PdMoO4 (P-1) by r2SCAN+U -> formation energy -1.4 eV per atom
CsNaF2 (Cmcm) by r2SCAN+rVV10 -> formation energy -2.9 eV per atom
CuAu-ordered GaAlAs2 by HSEsol -> formation energy -0.5 eV per atom
Ga4GeSb2Te (I-42m) by DFT-r2SCAN -> formation energy -0.2 eV per atom
B2 RhAl (Pm-3m) by DFT-r2SCAN -> formation energy -1.2 eV per atom; vs measured: formation enthalpy -212.7 kJ/mol (powder, direct synthesis calorimetry)
RbSc(SeO3)2 (P63mc) by DFT-r2SCAN -> formation energy -1.9 eV per atom
Sr2Nb2O7 (Cmc21) by DFT-HSE06 -> formation energy -3.0 eV per atom
CuGeAsTe (R3m) by HSE06+D3 -> formation energy 0.0 eV per atom
BiGaTeO6 (P312) by DFT-PBEsol -> formation energy -1.4 eV per atom
Ca4Ag2O7 (P21/c) by r2SCAN+U -> formation energy -2.0 eV per atom
Sb4O5I2 (P21/c) by r2SCAN+D4 -> formation energy -1.2 eV per atom
double perovskite Ba2DyReO6 by DFT-r2SCAN -> formation energy -2.9 eV per atom